Ba2LaRuO6 (#148), +2% uniaxial strain along [0001], other dimensions held | HSE06 (remark: not the ground state) | maximum atom-resolved spin moment 1.899 μ_B | E_strain 3.256 meV per atom | tension-positive uniaxial stress 3.227 GPa; vs lab value: unstrained Ba2LaRuO6 (P-1): ordered moment 1.96 μB (powder, for Ru, neutron diffraction)
NiPt (#166), +2.25% biaxial strain in the (10-10) plane, other dimensions held | EAM (force field) (remark: without LO-TO splitting) | highest Γ-point phonon frequency 230 cm⁻¹